Computed values

Within PBE, rocksalt calcium sulfide (remark: without LO-TO splitting) is found to have a highest Γ-point phonon frequency of 215 cm⁻¹. Experiment gives it a highest zone-centre phonon of 232 cm⁻¹ (infrared spectroscopy).